Simulation summary

crystal & symmetry & case & theory & remark & result & observed \\
\hline
VW2N3 & Amm2 & +4.5% shear strain between [010] and [100] & DFT-r2SCAN & - & mean density of states in a window of roughly ±0.2 eV centred on E$_F$ 0.495 states/eV per atom; ΔE vs. the undeformed cell 10.93 meV atom⁻¹; shear stress 7.869 GPa & - \\
TiPb2S4Se2 & P-3m1 & - & AM05 & - & mean density of states in a window of roughly ±0.2 eV centred on E$_F$ 0.462 states/eV per atom & - \\
PbSi3C2Ge2 & P3m1 & on the lattice of SnSi3C2Ge2 & DFT (LDA) & - & mean density of states in a window of roughly ±0.2 eV centred on E$_F$ 0.220 states/eV per atom & - \\
InLi$_2$Sb & P4/mmm & - & revPBE & - & mean density of states in a window of roughly ±0.2 eV centred on E$_F$ 0.284 states/eV per atom; average electron speed at the Fermi level 10.34 10⁵ m/s & - \\
TiNbCSi & P4/mmm & P = 1.5 GPa & WC & - & mean density of states in a window of roughly ±0.2 eV centred on E$_F$ 0.446 states/eV per atom; average electron speed at the Fermi level 4.844 10⁵ m/s & - \\
AgCo & P-6m2 & under biaxial strain of -2% in the (11-20) plane & DFT-PBEsol & - & mean density of states in a window of roughly ±0.2 eV centred on E$_F$ 1.186 states/eV per atom; average electron speed at the Fermi level 2.900 10⁵ m/s; degree of spin polarisation around E$_F$ -74.75 %; highest spin magnetic moment among all atomic sites 1.725 μ_B; ⟨σ$_∥$⟩ (tension positive) -4.728 GPa & - \\
SnTe & Fm-3m & on the lattice of GeTe & DFT-PBEsol & doubtful & mean density of states in a window of roughly ±0.2 eV centred on E$_F$ 0.122 states/eV per atom & - \\
NiZrSi$_2$ & Pmn2$_1$ & uniaxially strained by -1.5% along [001] & DFT (LDA) & - & mean density of states in a window of roughly ±0.2 eV centred on E$_F$ 0.282 states/eV per atom & - \\
alpha-Sn & - & under biaxial strain of -0.5% in the (001) plane & DFT (LDA) & - & mean density of states in a window of roughly ±0.2 eV centred on E$_F$ 0.076 states/eV per atom & - \\
TaTiSiGe & Pmmm & under biaxial strain of -3% in the (001) plane & DFT-PBEsol & doubtful: the average over energy may be far from the value at the Fermi level itself, and can even change the other way & mean density of states in a window of roughly ±0.2 eV centred on E$_F$ 0.526 states/eV per atom & - \\
CoMn$_2$O$_3$ & Immm & under biaxial strain of -0.8% in the (001) plane & DFT-PBEsol & - & mean density of states in a window of roughly ±0.2 eV centred on E$_F$ 0.554 states/eV per atom; degree of spin polarisation around E$_F$ 5.66 %; highest spin magnetic moment among all atomic sites 4.039 μ_B; ΔE vs. the undeformed cell 0.913 meV atom⁻¹; ⟨σ$_∥$⟩ (tension positive) -1.730 GPa & - \\
InHgH2O2 & C2 & - & r2SCAN+D3(BJ) & - & mean density of states in a window of roughly ±0.2 eV centred on E$_F$ 0.156 states/eV per atom & - \\
FeNi & Pm-3m & on the lattice of FePd & DFT-PBEsol & - & mean density of states in a window of roughly ±0.2 eV centred on E$_F$ 1.829 states/eV per atom; degree of spin polarisation around E$_F$ -81.55 %; highest spin magnetic moment among all atomic sites 3.000 μ_B & unstrained FeNi (alloy, Fm-3m): ordered moment 2.6 μB (for Fe, neutron diffuse scattering) \\
Al$_2$CoRu & P4/mmm & - & DFT-PBE & - & mean density of states in a window of roughly ±0.2 eV centred on E$_F$ 0.578 states/eV per atom; average electron speed at the Fermi level 3.803 10⁵ m/s & - \\
LaLi$_3$ & P4/mmm & - & DFT-PBEsol & - & mean density of states in a window of roughly ±0.2 eV centred on E$_F$ 1.524 states/eV per atom; average electron speed at the Fermi level 1.940 10⁵ m/s; relative energy vs. the Fm-3m polymorph 73.76 meV atom⁻¹ & - \\
Ga$_4$N$_3$P & P-6m2 & - & DFT-PBEsol & doubtful & mean density of states in a window of roughly ±0.2 eV centred on E$_F$ 0.024 states/eV per atom & - \\